Simulation summary

At the PBE level, tetragonal HfVN2 [P4/mmm] (remark: not the ground state) shows a bulk elastic modulus of 242 GPa.
According to PW91, monoclinic PtCuAl2 [P2/m] (-3% biaxial strain in the (001) plane) has a density of states within about 0.2 eV of the Fermi energy of 0.355 states/eV per atom and a mean Fermi velocity ⟨v_F⟩ of 6.883 10⁵ m/s.
According to LDA, trigonal ordered MgSe0.25Te0.75 [P3m1] (-1.5% biaxial strain in the (0001) plane) has a ΔE vs. the undeformed cell of 2.878 meV per atom and an average in-plane normal stress (+ tensile, − compressive) of -0.999 GPa.
According to PBEsol, Ba2PCl [R-3m] (-0.8% uniaxial strain along [11-20]) has a minimum optical phonon frequency ω_min at the Γ point (imaginary modes negative) of 74.55 cm⁻¹.
According to PBEsol, monoclinic ordered Pb3Hg0.5Zn0.5Se4 [P2/m] (remark: doubtful: it includes the strain energy of another functional's geometry) has a formation enthalpy of -0.42 eV/atom.
According to r2SCAN, LiCrSi2O6 pyroxene [C2/c] (spins alternating (001) planes) has a V/N of 10.2 Å^3/atom. As measured, LiCrSi2O6 (C2/c) has a volume of 10.15 Å³/atom (335 K, diffraction).
At the PBEsol level, tetragonal InLiO [P4/mmm] (+1.5% biaxial strain in the (001) plane, other dimensions held) shows a density of states within about 0.2 eV of the Fermi energy of 0.160 states/eV per atom, a ΔE vs. the undeformed cell of 2.387 meV per atom and an average in-plane normal stress (+ tensile, − compressive) of 2.236 GPa.
According to PBEsol, orthorhombic ordered Ge0.5Si0.5O2 [Cmmm] (-1% biaxial strain in the (001) plane) has a cell parameter a of 6.023 Å, a cell parameter along the b axis of 6.079 Å, a unit cell dimension c of 2.812 Å, a ρ of 5.313 g cm⁻³, a mean NN distance of 1.806 Å and a shortest bond length from O to its first coordination sphere of 1.784 Å.
According to RPBE, orthorhombic CrAs (-2.4% biaxial strain in the (100) plane) has a density of states within about 0.2 eV of the Fermi energy of 0.477 states/eV per atom, a spin polarization ratio near the Fermi energy of -16.25 % and a highest spin magnetic moment among all atomic sites of 2.324 μB. In experiments on unstrained CrAs (MnP type, Pnma), the ordered moment is 1.7 μB (for Cr).
At the r2SCAN level, VW2MoSi8 [P2/m] (+2% biaxial strain in the (010) plane) shows a density of states within about 0.4 eV of the Fermi energy of 0.245 states/eV per atom, a ΔE vs. the undeformed cell of 17.79 meV per atom and an average in-plane normal stress (+ tensile, − compressive) of 10.29 GPa.
At the PBEsol level, tetragonal Cs2CrCl4 [I4/mmm] (+1% biaxial strain in the (001) plane) shows a cell parameter a of 5.084 Å, a unit cell dimension c of 16.38 Å, a ρ of 3.605 g cm⁻³, a mean NN distance of 2.735 Å, a shortest bond length from Cr to its first coordination sphere of 2.394 Å and a maximum first-shell bond length around chromium of 2.542 Å. Experiment gives unstrained Cs2CrCl4 (tetragonal, I4/mmm) a = 5.215, c = 16.46 Å.
According to revTPSS, SrHfN2 [P4/nmm] (at 20 GPa) has a direction-averaged hole mass m_h (harmonic mean) of 0.449 m_e.
At the PET-MAD-S 1.6 (machine-learned potential) level, tetragonal LiZn4PBi2 [P4/mmm] shows a V/N of 27.3 Å^3/atom.
At the PBEsol level, a sheet of BiSbTe3 (+1.5% biaxial strain in its plane) shows a ΔE vs. the undeformed cell of 3.213 meV per atom and an avg. in-plane σ_2D (tension > 0) of 1.054 N/m.
According to r2SCAN+rVV10, monoclinic ordered LiTa0.5Nb0.5O3 [C2/m] has a formation enthalpy of -2.84 eV/atom.
At the PBE level, monoclinic ordered AlTa0.5Nb0.5O4 [Cm] (+1.5% biaxial strain in the (001) plane) shows a maximum first-shell bond length around aluminum of 2.012 Å and a lattice strain perpendicular to the (001) planes of -0.867 %.